DFT results

Formula; Symmetry; System; Method; Remark; VBM depth below vacuum [eV]; experiment
(100) NaZnP surface; P4/nmm, No. 129; 12.0 Å thin film; HSEsol; -; 4.16; -
LiF; -; (001) film, about 10 Å thick; DFT-LDA; -; 8.03; -
(11-20) HfSiC2 surface; R3m, No. 160; 8.3 Å thin film; DFT (r2SCAN); -; 3.84; -
ferroelectric LiNbO3; R3c; (11-20) surface, 7.8 Å film; DFT (PBE); -; 7.19; -
InGa2P2Sb; P3m1; (11-20) surface, 6.1 Å film; DFT (PBEsol); -; 5.01; -
MoSSe; P-3m1, No. 164; 2D form, N = 2 layers; DFT (r2SCAN); -; 5.96; -
ordered BiSbSe0.5S0.5Te2; -; 2D form; DFT (PBEsol); doubtful; 5.82; -
BiSbSeTe2; R3m; sheet, 3 layers; hybrid DFT (HSE06); doubtful; 5.20; -
NbN (niobium nitride); I4_1md, No. 109; (110) facet, 13.4 Å thin film; DFT (PBE); -; 2.98; -
Bi2OSe2; -; 2D form; PW91; -; 5.40; -
Li3As (lithium arsenide); Fm-3m, No. 225; (110) facet, 19.5 Å thin film; vdW-DF; -; 3.83; -
Li3AlGa2S6; C2, No. 5; 2D form, 1-layer slab; PBE+D3(BJ); -; 6.98; -
WTe2 (tungsten ditelluride); -; 2D form; hybrid DFT (HSE06); -; 5.05; -
(001) epsilon-iron monosilicide surface; P2_13, No. 198; 4.5 Å thin film; SCAN; doubtful; 4.86; -
(001) beta-platinum(II) iodide surface; P2_1/c, No. 14; 13.6 Å thin film; DFT (PBEsol); -; 5.78; -
(110) rutile titanium dioxide surface; P4_2/mnm, No. 136; 9.6 Å thin film; DFT (PBEsol); -; 7.42; ionisation energy 8 eV ((110) face)